First-principles data

At the r²SCAN+rVV10 level, the barium copper antimonide BaCu2Sb2 [#139] shows a mean atomic volume of 23 Å³/atom.
At the r²SCAN+D4 level, the mercury molybdenum oxide Hg2MoO4 [#13] shows a mean atomic volume of 19 Å³/atom.
According to DFT-PBEsol, PbLa2SeS3 [#62] has a mean atomic volume of 25 Å³/atom.
According to DFT-r2SCAN, the thorium tin antimonide ThSn4Sb5 [#166] has a mean atomic volume of 30 Å³/atom.
According to DFT-r2SCAN, MgCN2 [#160] has a mean atomic volume of 13 Å³/atom.
According to r²SCAN+rVV10, 1T-TaS2 has a mean atomic volume of 19 Å³/atom. Measurements on TaS2 (Fmm2) find a volume of 35.06 Å³/atom (diffraction).
According to DFT-PBEsol, KNa(N3)2 [#124] has a mean atomic volume of 14 Å³/atom.
At the DFT-r2SCAN level, the lithium mercury gallium sulfide LiHg2GaS4 [#121] shows a mean atomic volume of 23 Å³/atom.
According to DFT-r2SCAN, intermetallic LaAu2 [#139] has a mean atomic volume of 24 Å³/atom.
According to r²SCAN+rVV10, ScGeS3 [#148] has a mean atomic volume of 22 Å³/atom.
At the r²SCAN+rVV10 level, Sc(SCN)S [#11] shows a mean atomic volume of 20 Å³/atom.
At the r²SCAN+rVV10 level, wurtzite CuI [P63mc] shows a mean atomic volume of 27 Å³/atom. Experiment gives it a volume of 28.51 Å³/atom (diffraction).
At the DFT-HSE06 level, BiGeAsO6 [#149] shows a mean atomic volume of 12 Å³/atom.
At the DFT-r2SCAN level, intermetallic NaSrSn2 [#63] shows a mean atomic volume of 32 Å³/atom.
At the DFT-r2SCAN level, Li2CuBSb2 [#115] shows a mean atomic volume of 16 Å³/atom.
At the optB86b-vdW level, AuGeAs [C2] shows a mean atomic volume of 22 Å³/atom.
At the DFT (LDA) level, Nb3N4 [P-6m2] shows a mean atomic volume of 10 Å³/atom.
According to DFT-r2SCAN, L10 VIr [#123] has a mean atomic volume of 14 Å³/atom. Experimentally, it has a volume of 13.79 Å³/atom (diffraction).
According to DFT-PBE, Rb2C6H [#166] has a mean atomic volume of 16 Å³/atom.
According to DFT-r2SCAN, intermetallic Th6Pd5Ag3 [#146] has a mean atomic volume of 24 Å³/atom.
According to DFT-r2SCAN, the chromium vanadium nitride Cr2VN3 [#189] has a mean atomic volume of 8 Å³/atom.
At the DFT-PBEsol level, NaBa4TlN2 [Cm] shows a mean atomic volume of 31 Å³/atom.
According to DFT-r2SCAN, the barium palladium oxide Ba2PdO4 [#139] has a mean atomic volume of 16 Å³/atom.
According to DFT-r2SCAN, Cu2ZnBr4 [P-42m] has a mean atomic volume of 25 Å³/atom.
At the DFT-r2SCAN level, the lithium thorium palladium arsenide LiThPd2As2 [#194] shows a mean atomic volume of 18 Å³/atom.
At the r²SCAN+rVV10 level, Sn(NH3)2Br2 [#5] shows a mean atomic volume of 15 Å³/atom.
At the DFT-r2SCAN level, intermetallic ZrIn2 [#141] shows a mean atomic volume of 22 Å³/atom.
According to DFT-HSE06, Cs2BrCl5 [#11] has a mean atomic volume of 37 Å³/atom.
According to optB86b-vdW, LaOBr [#129] has a mean atomic volume of 21 Å³/atom. In the lab, it shows a volume of 21.31 Å³/atom (diffraction).
According to DFT-r2SCAN, intermetallic Na11Hg2Cd2 [#164] has a mean atomic volume of 28 Å³/atom.
At the r²SCAN+U level, Li7Cr2O6F3 [#12] shows a mean atomic volume of 8 Å³/atom.
At the DFT-r2SCAN level, the hafnium zirconium nitride HfZrN2 [#166] shows a mean atomic volume of 12 Å³/atom.